Simulation summary

WC gives Ca2ScTaO6 (P4/mmm) an enthalpy of formation of -3.1 eV per atom.
DFT (LDA) gives In2AlGaS4 (Cm) an enthalpy of formation of -0.8 eV per atom.
DFT-PBEsol predicts that CdZn3Se4 (Pm) has an enthalpy of formation of -0.6 eV per atom.
PET-OMAD-S (machine-learned potential) gives B7P4Sb3 (R3m) an enthalpy of formation of 0.0 eV per atom.
DFT-PBEsol gives RbKAuAs (P21/m) an enthalpy of formation of -0.5 eV per atom.
DFT-PBEsol gives BaMgTe2 (R3m) an enthalpy of formation of -1.2 eV per atom.
DFT (LDA) gives CsHg2GaSe4 (I222) an enthalpy of formation of -0.6 eV per atom.
DFT (LDA) predicts that Sc2AsTe (R-3m) has an enthalpy of formation of -1.4 eV per atom.
DFT-PBEsol predicts that HfTiGe2O8 (I-4) has an enthalpy of formation of -2.5 eV per atom.
DFT-PBEsol predicts that Gd2La2ON3 (Pm) has an enthalpy of formation of -2.0 eV per atom.
PET-MAD-S 1.6 (machine-learned potential) gives NbVB8 (C2/m) an enthalpy of formation of -0.2 eV per atom.
DFT-r2SCAN gives copper germanide (Cu3Ge) (Pm-3m) an enthalpy of formation of 0.0 eV per atom.
optB86b-vdW gives SrAgSi (P63/mmc) an enthalpy of formation of -0.3 eV per atom.
DFT-HSE06 predicts that GeSO (Cm) (remark: doubtful: it includes the strain energy of another functional's geometry) has an enthalpy of formation of -0.8 eV per atom.
Experimentally, IrF3 (R-3c) has a formation enthalpy of -1013 kJ/mol for Ir2F6 (0 K). DFT (LDA) gives IrF3 (R-3c) an enthalpy of formation of -1.5 eV per atom.
AM05 predicts that Hf2CoCu (Fm-3m) has an enthalpy of formation of -0.2 eV per atom.